## W3MoS3Se5 in P3m1
PBE+D3(BJ) results
unit cell dimension a: 3.231 Å
lattice parameter c: 25.07 Å
crystallographic density Dx: 8.343 g/cm³
⟨dNN⟩: 2.472 Å
d_min(Se–first shell): 2.526 Å
d_max from Se to its first coordination shell: 2.534 Å

## ordered Sn₀.₂Si₀.₈C in #119, at 5 GPa
PBEsol results
unit cell dimension a: 3.144 Å
lattice parameter c: 22.36 Å
crystallographic density Dx: 4.372 g/cm³
⟨dNN⟩: 1.907 Å
d_min(Si–first shell): 1.874 Å
d_max from Si to its first coordination shell: 1.896 Å

## Ni₂Co₃Si₁₀ in #166
r²SCAN results
unit cell dimension a: 3.765 Å
lattice parameter c: 46.32 Å
crystallographic density Dx: 5.038 g/cm³
⟨dNN⟩: 2.279 Å
d_min(Co–first shell): 2.240 Å
d_max from Co to its first coordination shell: 2.327 Å

## HgAgNaO₂ in #107, at 2.5 GPa
PBEsol results
unit cell dimension a: 3.326 Å
lattice parameter c: 13.32 Å
crystallographic density Dx: 8.189 g/cm³
⟨dNN⟩: 2.137 Å
relative volume change: -3.494 %

## Zn₂HgSeTe₂ in #156, -1.2% biaxial strain in the (0001) plane
PBEsol results
unit cell dimension a: 4.240 Å
lattice parameter c: 10.68 Å
crystallographic density Dx: 6.645 g/cm³
⟨dNN⟩: 2.568 Å
d_min(Te–first shell): 2.613 Å
d_max from Te to its first coordination shell: 2.757 Å

## Ga₃InAs₂Sb₂ in #156, +0.8% biaxial strain in the (0001) plane
PBE results
unit cell dimension a: 4.325 Å
lattice parameter c: 14.19 Å
crystallographic density Dx: 5.180 g/cm³
⟨dNN⟩: 2.608 Å
d_min(Ga–first shell): 2.513 Å
d_max from Ga to its first coordination shell: 2.705 Å

## hübnerite (WMnO₄)
PBE+U results
unit cell dimension a: 4.882 Å
lattice parameter b: 5.854 Å
lattice parameter c: 5.119 Å
β (conventional cell): 91.60 °
experiment: a = 4.824, b = 5.75, c = 4.99 Å (on the paper's own axes)

## TiWZr₂Si₄ in #6
r²SCAN results
unit cell dimension a: 5.117 Å
lattice parameter b: 3.742 Å
lattice parameter c: 6.659 Å
crystallographic density Dx: 6.862 g/cm³
⟨dNN⟩: 2.525 Å
β (conventional cell): 92.04 °

## VFeP2S6 in C2, +1% biaxial strain in the (001) plane
rVV10 results
unit cell dimension a: 5.906 Å
lattice parameter b: 10.57 Å
lattice parameter c: 6.618 Å
crystallographic density Dx: 3.032 g/cm³
⟨dNN⟩: 2.149 Å
d_min(S–first shell): 2.054 Å

## ordered W₀.₇₅Mo₀.₂₅Te₂ in #6, at 2 GPa
PBE+D3(BJ) results
unit cell dimension a: 6.254 Å
lattice parameter b: 3.467 Å
lattice parameter c: 13.12 Å
crystallographic density Dx: 9.742 g/cm³
⟨dNN⟩: 2.730 Å
d_min(W–first shell): 2.704 Å

## Ge3Si5 in Amm2, -2.4% uniaxial strain along [010]
LDA results
unit cell dimension a: 3.885 Å
lattice parameter b: 7.566 Å
lattice parameter c: 11.04 Å
crystallographic density Dx: 3.667 g/cm³
⟨dNN⟩: 2.346 Å
d_min(Si–first shell): 2.330 Å

## Ni₃PtGeSi₃ in #6, +1% uniaxial strain along [100]
r²SCAN results
unit cell dimension a: 5.324 Å
lattice parameter b: 3.416 Å
lattice parameter c: 5.774 Å
crystallographic density Dx: 8.351 g/cm³
⟨dNN⟩: 2.308 Å
d_min(Ni–first shell): 2.241 Å